Calculated properties

InRu₄Nb₃ (No. 166), ε_biax = -0.75% in the (0001) plane / r2SCAN+D3(BJ)-ATM / density of states within about 0.2 eV of the Fermi level: 0.967 states/eV per atom / energy relative to the unstrained cell: 1.978 meV/atom / mean in-plane stress, positive in tension: -2.793 GPa
Au₅Mo (No. 189), under biaxial strain of +2% in the (0001) plane, other dimensions fixed / DFT-PBEsol / density of states within about 0.2 eV of the Fermi level: 0.568 states/eV per atom / spin polarisation near the Fermi level: 16.01 % / largest spin moment on one atom: 0.706 μB / energy relative to the unstrained cell: 17.67 meV/atom / mean in-plane stress, positive in tension: 7.862 GPa
TaSbRh₆ (No. 123), [110] axis strained uniaxially by -2.4% / DFT-HSE06 / density of states within about 0.2 eV of the Fermi level: 0.405 states/eV per atom / energy relative to the unstrained cell: 11.08 meV/atom / uniaxial stress, positive in tension: -10.59 GPa
AlB4Sb3As2 (R3m), +0.75% uniaxial strain along [11-20] / DFT-r2SCAN (remark: doubtful: the cells may differ in a second way, such as a distortion that only some of them made, so their differences needn't come from the stated change) / density of states within about 0.2 eV of the Fermi level: 0.228 states/eV per atom
Ga₂RuZr₆ (No. 189) / DFT-r2SCAN / density of states within about 0.2 eV of the Fermi level: 0.972 states/eV per atom / shear modulus (Hill average): 52.61 GPa / Young's modulus (Hill average): 136.9 GPa / elastic constant C11: 184.3 GPa / elastic constant C12: 80.01 GPa / elastic constant C13: 84.84 GPa
TiCoCuZn (F-43m) / DFT-HSE06 / density of states within about 0.2 eV of the Fermi level: 0.271 states/eV per atom / spin polarisation near the Fermi level: 40.63 % / shear modulus (Hill average): 74.64 GPa / Young's modulus (Hill average): 188.8 GPa / elastic constant C11: 183.3 GPa / elastic constant C12: 108.8 GPa
NiHfSr₂O₆ (No. 123), under biaxial strain of -2.25% in the (110) plane, other dimensions fixed / DFT-PBEsol (remark: doubtful: the average over energy may be far from the value at the Fermi level itself, and can even change the other way) / density of states within about 0.2 eV of the Fermi level: 0.806 states/eV per atom
Ga₂Au₂CaSr (No. 164), [0001] axis strained uniaxially by -3% / rSCAN (remark: doubtful: the k-mesh, or the interpolation on it, may be too coarse) / density of states within about 0.2 eV of the Fermi level: 0.520 states/eV per atom
Au₄W (No. 87) / DFT-r2SCAN / density of states within about 0.2 eV of the Fermi level: 0.905 states/eV per atom
Mg4Au3Pb (R-3m) / WC / density of states within about 0.2 eV of the Fermi level: 0.326 states/eV per atom
Rh (rhodium), +2.4% axial strain along [111] at fixed cross-section / DFT (LDA) / density of states within about 0.2 eV of the Fermi level: 1.302 states/eV per atom / mean Fermi velocity: 6.102 10⁵ m/s / energy relative to the unstrained cell: 14.23 meV/atom / uniaxial stress, positive in tension: 13.51 GPa
Zn₂Mg₂SrBaN₄ (No. 38) / TM / density of states within about 0.2 eV of the Fermi level: 0.127 states/eV per atom
PtIr₇ (No. 42), [001] axis strained uniaxially by -1.5% / DFT (LDA) / density of states within about 0.2 eV of the Fermi level: 1.241 states/eV per atom
ZnNi₂Sc₂ (No. 71), ε_biax = -1.5% in the (010) plane / DFT-PBEsol / density of states within about 0.2 eV of the Fermi level: 0.648 states/eV per atom / energy relative to the unstrained cell: 4.564 meV/atom / mean in-plane stress, positive in tension: -3.019 GPa
GaTi₃ (No. 139), under biaxial strain of +3% in the (001) plane, other dimensions fixed / r2SCAN-L / density of states within about 0.2 eV of the Fermi level: 0.960 states/eV per atom / mean Fermi velocity: 2.330 10⁵ m/s
Zn₂Ni₅Cu (No. 139), same cell size and shape as CuNi₅Al₂ / DFT-PBEsol / density of states within about 0.2 eV of the Fermi level: 1.088 states/eV per atom / spin polarisation near the Fermi level: -22.37 % / largest spin moment on one atom: 0.291 μB
Ga₂Au₅Ca (No. 71) / rev-vdW-DF2 / density of states within about 0.2 eV of the Fermi level: 0.396 states/eV per atom
AuNiNb₆ (No. 200) / DFT-r2SCAN / density of states within about 0.2 eV of the Fermi level: 1.263 states/eV per atom / shear modulus (Hill average): 79.51 GPa / Young's modulus (Hill average): 209.5 GPa / elastic constant C11: 357.1 GPa / elastic constant C12: 108.6 GPa / elastic constant C44: 58.51 GPa
IrNiRu₄Ta₂ (No. 123) / DFT-r2SCAN / density of states within about 0.2 eV of the Fermi level: 0.942 states/eV per atom
In₅CdLa (No. 123) / DFT-r2SCAN (remark: doubtful) / density of states within about 0.2 eV of the Fermi level: 0.342 states/eV per atom / elastic constant C33: 82.40 GPa
Rh₂V (No. 139), same cell size and shape as CrRh₂ / DFT-PBEsol / density of states within about 0.2 eV of the Fermi level: 1.110 states/eV per atom / mean Fermi velocity: 4.169 10⁵ m/s / shear modulus (Hill average): 124.1 GPa / Young's modulus (Hill average): 329.5 GPa / elastic constant C11: 545.9 GPa / elastic constant C12: 145.1 GPa
L10-ordered AuFe / DFT-r2SCAN / density of states within about 0.2 eV of the Fermi level: 0.571 states/eV per atom / spin polarisation near the Fermi level: -57.59 % / largest spin moment on one atom: 3.160 μB; vs expt.: AuFe (P4/mmm): ordered moment = 2.5 μB (film, for Fe)
V₆C₃P (No. 146) / SCAN / density of states within about 0.2 eV of the Fermi level: 0.666 states/eV per atom
BaSn (R-3m) / DFT-PBEsol (remark: doubtful) / density of states within about 0.2 eV of the Fermi level: 0.816 states/eV per atom / mean Fermi velocity: 5.356 10⁵ m/s / energy relative to the P63/mmc structure: 181.0 meV/atom